Calculated properties

When a neutral O-site vacancy (V_O) (site 3 of 3) in BaZrSiO₅ in C2/c, #15 (32 atoms per supercell) is calculated with HSE, the theoretical widest band gap in the vicinity of the Fermi level is 3.083 eV and the theoretical HOMO-LUMO energy gap ΔE_HL is 3.083 eV.
When a neutral native Cl interstitial (Clᵢ) in Ag₂PbMnCl₆ in R3̄, #148 (30 atoms per supercell) is calculated with PBE0, the theoretical widest band gap in the vicinity of the Fermi level is 2.049 eV, the theoretical HOMO-LUMO energy gap ΔE_HL is 1.947 eV, the net spin magnetization integrated over the cell is 14 μB and the highest spin magnetic moment among all atomic sites is 4.573 μB.
We ran HSE on Cd₂GeSe₄ in I4̄, #82 and found that its theoretical widest band gap in the vicinity of the Fermi level is 1.925 eV and its theoretical HOMO-LUMO energy gap ΔE_HL is 1.925 eV.
We ran HSE on Ba₂CdTeO₆ in R3̄, #148 and found that its theoretical widest band gap in the vicinity of the Fermi level is 3.056 eV and its theoretical HOMO-LUMO energy gap ΔE_HL is 3.056 eV. Experimentally, Ba2CdTeO6 (I4/m) has a band gap of 3.3 eV (powder, diffuse reflectance).